Benchmark for AuBr (I41/amd)

Lattice constant c
- lab: 9.252 Å (diffraction)
- calculated, r²SCAN: 9.188 Å
- calculated, GGA-PBE: 9.353 Å

Lattice constant a
- lab: 6.94 Å (diffraction)
- calculated, r²SCAN: 7.155 Å
- calculated, GGA-PBE: 7.471 Å

Volume
- lab: 27.85 Å³/atom (diffraction)
- calculated, r²SCAN: 29.4 Å³/atom
- calculated, MACE-MPA-0 (machine-learned potential): 32.07 Å³/atom
- calculated, AM05: 30.33 Å³/atom
- calculated, GGA-PBEsol: 27.83 Å³/atom
- calculated, GGA-PBE: 32.62 Å³/atom
- calculated, PET-OMAD-S (machine-learned potential): 27.73 Å³/atom